formula & symmetry & system & method & remark & calculated band gap [eV] & experiment \\
\hline
Ti$_{2}$AgAl$_{3}$ & P3m1, no. 156 & - & HSE & - & 0.00 & - \\
Cd$_{2}$Pb$_{2}$BiAs$_{3}$ & C2, no. 5 & on the lattice of Cd2Sn2BiAs3 & optB88-vdW & - & 0.00 & - \\
Cs$_{2}$ThCl$_{4}$IBr & Cm, no. 8 & - & HSE & - & 5.34 & - \\
PtTe & R-3m & -0.8% biaxial strain in the (0001) plane & HISS & - & 0.00 & unstrained PtTe (R-3m): band gap 0 eV (a metal, no gap) \\
HgGa$_{4}$P$_{4}$Te & R3m, no. 160 & - & r2SCAN+rVV10 & doubtful: the gap is so narrow that the bands may be crossed or inverted & 0.06 & - \\
Zr2Co & I4/mcm & - & r2SCAN+rVV10 & - & 0.00 & band gap 0 eV (a metal, no gap) \\
ordered In$_{0.5}$Ga$_{0.5}$AsO$_{4}$ & C2, no. 5 & - & r²SCAN & - & 3.59 & - \\
Li & Im-3m, no. 229 & -1.2% uniaxial strain along [001] & HISS & - & 0.00 & unstrained Li (bcc, Im-3m): band gap 0 eV (a metal, no gap) \\
Ba2Sr2Ti2Te3Se5 & P1 & - & r²SCAN & - & 1.93 & - \\
Nb$_{2}$SiP & P4mm, no. 99 & - & HSE12s & - & 0.00 & - \\
Al3Ga2Sb2As3 & Cm & -1% biaxial strain in the (001) plane & HISS & - & 1.72 & - \\
Al$_{3}$P$_{2}$Sb & I-4m2, no. 119 & - & GGA-PBEsol & - & 0.92 & - \\